Simulation summary

Al3P2As [P3m1], -0.5% uniaxial strain along [0001] by GGA-PBEsol -> atomic volume 21.2 Å^3/atom
Hf1 O6 Si1 Sn1 [P2, #3], +2% isotropic strain within the (001) plane by GGA-PBEsol -> calculated energy gap 3.21 eV
Ag1 Cu4 Pt1 [Pm, #6], constrained to the NiAgCu₄ lattice by GGA-PBEsol -> mean nearest-neighbour distance 2.498 angstrom, mean Pt-site bond distance (CN = 12) 2.591 angstrom
Al1 Ti1 W1 [P-6m2, #187] by MACE-MPA-0 (machine-learned potential) -> E_form -0.03 eV atom⁻¹
Ca3Ag3As2P [P3] by HSEsol (remark: doubtful: it includes the strain energy of another functional's geometry) -> ΔE vs. P-62m order -3.245 meV atom⁻¹
Br1 K1 O3 [R3m, #160], +2.4% [1-100] uniaxial strain by GGA-PBE -> calculated energy gap 3.89 eV
Be1 Pb2 Sr1 Ti1 [P4/nmm, #129] by r2SCAN+rVV10 (remark: doubtful) -> net magnetization 0.39 μ_B/atom
Lu2Bi2AsCl [P3m1], at 4 GPa by r2SCAN+D3(BJ) -> calculated energy gap 0.00 eV
O4 Ti1 W1 [I-4m2, #119], (001) biaxial strain, ε_∥ = +3%, ε_⊥ = 0 by GGA-PBE -> DOS within ~0.2 eV of E_F 0.487 states/eV per atom, energy difference ΔE with respect to the unstrained lattice 37.36 meV atom⁻¹, mean in-plane stress (negative in compression) 16.10 GPa
ZrWC2 [Pmm2], -3% uniaxial strain along [001] by GGA-PBE -> DOS within ~0.2 eV of E_F 0.738 states/eV per atom, ⟨v_F⟩ 2.996 10⁵ m/s, energy difference ΔE with respect to the unstrained lattice 13.23 meV atom⁻¹, uniaxial stress σ (positive in tension) -11.76 GPa
Bi2 Ge1 S1 Te3, two-dimensional structure by RPBE -> calculated energy gap 0.39 eV
MnFeGaAs [P21] by GGA-PBEsol -> shortest As–X distance (X in the first shell) 2.322 angstrom, longest center-to-vertex distance in the As coordination polyhedron 2.996 angstrom
cubic CsO₄Cl, uniaxially strained by +1% along [110], zero transverse strain by GGA-PBE (remark: without LO-TO splitting) -> highest Γ-point phonon frequency 1014 cm⁻¹
Hf1 O8 Si3 [C2, #5] by PBE+rVV10L+U -> CBM effective mass 0.59 m0
Ga1 In2 P2 Sb1 [P3m1, #156] by r2SCAN+D3(BJ) (remark: doubtful: it includes the strain energy of another functional's geometry) -> E_form -0.32 eV atom⁻¹
Co3 Li1 Na2 O6 [C2/m, #12], +1.5% isotropic strain within the (001) plane by GGA-PBE -> a-axis lattice constant 13.33 angstrom, unit cell dimension b 2.949 angstrom, c-axis length 6.005 angstrom, theoretical density 4.796 g/cc, mean nearest-neighbour distance 2.022 angstrom, shortest O–X distance (X in the first shell) 1.936 angstrom
Sn3GeO8 [Pmmm] by PET-MAD-S 1.6 (machine-learned potential) -> atomic volume 11.4 Å^3/atom
SnZnTe2, sheet by GGA-PBE (remark: doubtful) -> ionization energy 4.22 eV
Cr1 Ge3 La1 [P6₃/mmc, #194] by vdW-DF-cx -> DOS within ~0.2 eV of E_F 0.389 states/eV per atom, spin polarisation in the vicinity of the Fermi level -37.56 %, maximum spin magnetic moment on a single atom 1.535 μ_B; vs measured: ordered moment 1.4 μB (hexagonal perovskite, for Cr, 5 K, neutron powder diffraction)
InGaAs2 [P3m1] by PET-OMat-S (machine-learned potential) -> E_form -0.25 eV atom⁻¹
La2TiMnS6 [Fm-3m] by GGA-PBEsol (remark: doubtful) -> spin polarisation in the vicinity of the Fermi level -18.04 %
RhNi [R-3m] by optB86b-vdW -> net magnetization 0.41 μ_B/atom
Bi2 Ga1 Tl1 [P4/mmm, #123], uniaxially strained by +1.6% along [100], zero transverse strain by GGA-PBEsol -> mean nearest-neighbour distance 3.360 angstrom, shortest Bi–X distance (X in the first shell) 3.360 angstrom, longest center-to-vertex distance in the Bi coordination polyhedron 3.462 angstrom
Mo1 S1 Se3 W1 [P3m1, #156] by GGA-PBE (remark: doubtful: it includes the strain energy of another functional's geometry) -> E_form -0.66 eV atom⁻¹
C1 Ge4 Hf1 Si4 [R3m, #160] by LDA -> atomic volume 18.9 Å^3/atom
L12 TiZn₃ [Pm-3m, #221] by LDA -> atomic volume 13.5 Å^3/atom; vs measured: volume 15.20 Å³/atom (diffraction)
ordered In₀.₂₅Al₀.₇₅N [Pm, #6] by GGA-PBE -> atomic volume 11.9 Å^3/atom
Al3 N4 Ti1 [P-43m, #215] by GGA-PBE -> DOS within ~0.2 eV of E_F 0.522 states/eV per atom
Ta [Im-3m, #229], pressure: 20 GPa by LDA -> DOS within ~0.2 eV of E_F 1.162 states/eV per atom, ⟨v_F⟩ 7.014 10⁵ m/s, free-carrier plasma energy averaged over all directions 10.33 eV, product of resistivity and electron mean free path, averaged over directions 3.698 10⁻¹⁶ Ω m²; vs measured: Ta (Im-3m) at ambient pressure: plasma energy 7.2 eV (295 K, Drude fit)
ordered In₀.₂₅Ga₀.₇₅S [P3m1, #156] by GW (G0W0 from PBE) -> calculated minimum direct band gap 2.326 eV
Cs2LiGaCl6 [R-3m] by GGA-PBE -> CBM effective mass 0.81 m0
Ba2Ru2N3F3 [Fmm2], +1.6% uniaxial strain along [100] by GGA-PBE -> a-axis lattice constant 7.880 angstrom, c-axis length 7.256 angstrom, theoretical density 4.877 g/cc, mean nearest-neighbour distance 2.229 angstrom, shortest Ru–X distance (X in the first shell) 1.742 angstrom, longest center-to-vertex distance in the Ru coordination polyhedron 1.858 angstrom